- ZnTi2N MAX phase, -2.4% uniaxial strain along [1-100]: r2SCAN lattice constant c 13.41 Å, density 5.667 g/cm³, mean distance to the nearest neighbour 2.232 Å, shortest distance from N to its first shell of neighbours 2.043 Å, longest distance from N to its first shell of neighbours 2.068 Å, mean transverse strain 0.521 %
- Pd-Au-Ag-Sn compound PdAuAgSn (space group I-4m2): LDA energy of formation -0.2 eV per atom
- lithium mercury telluride Li2HgTe2 (space group I4/mmm): r2SCAN onset of strong absorption (10 per μm) 2.631 eV, reflectance at 589 nm 24.08 %, refractive index at 589 nm 2.912, extinction coefficient at 589 nm 0.197, refractive index at 193 nm 1.468, extinction coefficient at 193 nm 1.996
- hafnium tungsten nitride HfW2N2 (space group Immm): PET-MAD-S 1.6 (machine-learned potential) (remark: without LO-TO splitting) top optical phonon 545 cm⁻¹
- Y3AuNiCuAl3 (space group P-6): r2SCAN volume 19 Å³ per atom
- Zr-Cu-Au-Al compound Zr3Cu2AuAl3 (space group P-62m): r2SCAN volume 17 Å³ per atom
- Ba-Mg-Hg-Al compound BaMgHg2Al2 (space group P-3m1): HSE06 density of states within about 0.2 eV of the Fermi level 0.374 states/eV per atom
- Fe-Pt-Pd compound Fe2PtPd (space group P4/mmm), +0.8% biaxial strain in the (001) plane: PBEsol density of states within about 0.2 eV of the Fermi level 0.675 states/eV per atom, mean Fermi velocity 4.452 10⁵ m/s, spin polarisation near the Fermi level -45.76 %, largest spin moment on one atom 2.945 μB, energy relative to the unstrained cell 1.376 meV/atom, mean in-plane stress, positive in tension 2.101 GPa
- Rh-Pd-Zn compound Rh2PdZn3 (space group P4/mmm), +1% biaxial strain in the (100) plane: PET-OMat-S (machine-learned potential) volume 14 Å³ per atom
- CuC2N2S2 (space group P-1): GW (G0W0@r²SCAN) theoretical band gap 2.1 eV [experiment: optical gap = 1.3 eV (give or take 0.1, at an unstated temperature, by diffuse reflectance, on a powder)]
- W-Ti compound W3Ti (space group Pmm2): HSE06 energy of formation 0.1 eV per atom
- LaCaAsTe (space group R3m): HSE06 theoretical smallest direct gap 1.996 eV
- Sr2Y2LiAgSe6 (space group Amm2): MACE-MPA-0 (machine-learned potential) lowest optical phonon at the zone centre (negative if imaginary) 39.71 cm⁻¹
- AlB2N3 (space group P6_3mc), -1% biaxial strain in the (0001) plane: PET-OMat-S (machine-learned potential) mean lattice thermal conductivity at 300 K 104.5 W/(m K), lattice thermal conductivity across the c axis at 300 K 118.3 W/(m K), lattice thermal conductivity along the c axis at 300 K 76.68 W/(m K), mean lattice thermal conductivity at 300 K with a single isotope of each element 111.0 W/(m K)
- ZnSrTeO5 (space group C2/c): PET-OMat-S (machine-learned potential) lowest optical phonon at the zone centre (negative if imaginary) 58.33 cm⁻¹
- zinc metasilicate ilmenite: DD-RSH-CAM theoretical band gap 7.9 eV
- mercury(II) cyanamide (space group I-42d): r2SCAN energy of formation 0.4 eV per atom [experiment: HgCN2 (phase not stated): formation enthalpy = 276 kJ/mol (298 K)]
- beryllium cadmium sulfide BeCd3S4 (space group P-43m), on the lattice of BeZn3S4: HSE06 theoretical smallest direct gap 3.463 eV
- calcium yttrium sulfide CaYS2 (space group R-3m): LDA energy of formation -2.3 eV per atom
- AlTeS (space group Cmcm), at 4.5 GPa: HSE06 (remark: without LO-TO splitting) top optical phonon 389 cm⁻¹
- K2RbH2F (space group I4/mmm): PBEsol energy of formation -1.0 eV per atom
- HfCs2Br2I4 (space group C2/m), on the lattice of Tl2HfBr2I4: TM theoretical smallest direct gap 2.216 eV
- barium strontium platinum germanide BaSrPtGe (space group R3m): HSE06 (remark: without LO-TO splitting) top optical phonon 176 cm⁻¹
- dihafnium sulfide (space group P6_3/mmc), +2.4% biaxial strain in the (10-10) plane, other dimensions held: MACE-MPA-0 (machine-learned potential) lowest optical phonon at the zone centre (negative if imaginary) 59.01 cm⁻¹
- Mg2ZnSe2Te (space group I-4m2): r²SCAN+SOC mean electron mass 0.19 electron masses
- CaGeTe2 (space group R-3m), at 4 GPa: HSE06 theoretical smallest direct gap 2.010 eV
- zinc cadmium indium sulfide ZnCd4In2S8 (space group I-4m2): PBEsol (remark: doubtful) mean electronic relative permittivity 6.392, long-wavelength refractive index (mean over directions) 2.528
- yttrium scandium indium nitride YSc3In2N6 (space group P2/m): HSE06 theoretical smallest direct gap 1.913 eV
- ordered BaS0.5Se0.5 (space group R3m), on the lattice of Sr2SSe: r2SCAN mean distance to the nearest neighbour 3.065 Å, mean distance from the Ba site to its 6 nearest neighbours 3.092 Å
- ilmenite CdSnO3 (space group R-3): r²SCAN+D3(BJ)-ATM static permittivity 11
- lead hafnium niobium oxide Pb2HfNbO6 (space group R3m): SOGGA density of states within about 0.2 eV of the Fermi level 0.417 states/eV per atom
- MgZnSi (space group P-62m): HSE06 lowest optical phonon at the zone centre (negative if imaginary) 96.55 cm⁻¹